Q: What does PET-OMat-S (machine-learned potential) give for the yttrium molybdenum oxide Y2Mo2O7 in Fd-3m?
A: The volume is 12.7 Å³/atom.
As measured, Y2Mo2O7 (Fd-3m) has a volume of 12.17 Å³/atom (diffraction).

Q: What does rev-vdW-DF2 give for ordered In0.75Ga0.25Se in R3m (-1% biaxial strain in the (0001) plane)?
A: The volume is 28.2 Å³/atom.

Task: estimate the rVV10 result for IrCo3Ni intermetallic in Imm2 (-1% biaxial strain in the (010) plane).
Answer: volume 11.8 Å³/atom

Q: What does GGA-PBEsol give for Sr3SiN3 in R-3?
A: The volume is 17.9 Å³/atom.